Computed values

SevenNet-0 (machine-learned potential) run on CdZnSc4O8 (F-43m) finished: G_H = 54.27 GPa, VRH Young's modulus = 144.1 GPa, elastic stiffness constant C11 = 193.6 GPa, elastic stiffness constant C12 = 111.7 GPa, elastic stiffness constant C44 = 65.55 GPa
DFT-LDA run on wurtzite GaSb (P6_3mc) finished: G_H = 33.58 GPa, VRH Young's modulus = 83.78 GPa, elastic stiffness constant C11 = 105.4 GPa, elastic stiffness constant C12 = 35.80 GPa, elastic stiffness constant C13 = 23.50 GPa, elastic stiffness constant C33 = 121.2 GPa; vs measured: GaSb (F-43m): shear modulus 34.2 GPa (isotropic average of measured elastic constants); GaSb (sphalerite, F-43m): Young's modulus 76 GPa
PET-OMat-S (machine-learned potential) run on Fe3PtPdNi (Pmm2) finished: G_H = 77.88 GPa, VRH Young's modulus = 184.2 GPa, isotropic Poisson ratio (VRH) = 0.183, speed of sound (longitudinal, polycrystalline) = 4.232 km/s, transverse acoustic velocity v_T in polycrystalline form = 2.637 km/s, Debye temperature from elastic wave velocities = 367.6 K
GGA-PBE run on Hg3S2Se (P3m1) (remark: doubtful) finished: G_H = 14.00 GPa, VRH Young's modulus = 38.21 GPa, elastic stiffness constant C11 = 66.26 GPa, elastic stiffness constant C12 = 42.53 GPa, elastic stiffness constant C13 = 31.96 GPa, elastic stiffness constant C33 = 78.69 GPa
GGA-PBE run on Si (Ia-3) (remark: doubtful) finished: G_H = 65.56 GPa, VRH Young's modulus = 156.1 GPa, isotropic Poisson ratio (VRH) = 0.191, hardness (Vickers, empirical estimate) = 9.899 GPa, speed of sound (longitudinal, polycrystalline) = 8.244 km/s, transverse acoustic velocity v_T in polycrystalline form = 5.097 km/s; vs measured: Si (Fd-3m): shear modulus 66.5 GPa, Young's modulus 179 GPa, longitudinal speed of sound 8.95 km/s (298 K, isotropic average from elastic moduli), transverse speed of sound 5.39 km/s (single crystal); Si (amorphous): Poisson's ratio 0.22 (298 K); Si (cubic, Fd-3m): Knoop hardness 1150 kgf/mm² (298 K)
EAM (force field) run on Co2NiCu2 (Imm2) finished: G_H = 67.64 GPa, VRH Young's modulus = 177.6 GPa
MEAM (force field) run on MnFeCo6 (P4/mmm) finished: G_H = 76.62 GPa, VRH Young's modulus = 203.9 GPa, elastic stiffness constant C11 = 325.8 GPa, elastic stiffness constant C12 = 111.2 GPa, elastic stiffness constant C13 = 166.9 GPa, elastic stiffness constant C33 = 264.1 GPa
PET-OMat-S (machine-learned potential) run on PtRuGeSi (Pm) finished: G_H = 76.86 GPa, VRH Young's modulus = 201.3 GPa, isotropic Poisson ratio (VRH) = 0.309, speed of sound (longitudinal, polycrystalline) = 5.057 km/s, transverse acoustic velocity v_T in polycrystalline form = 2.657 km/s, Debye temperature from elastic wave velocities = 357.7 K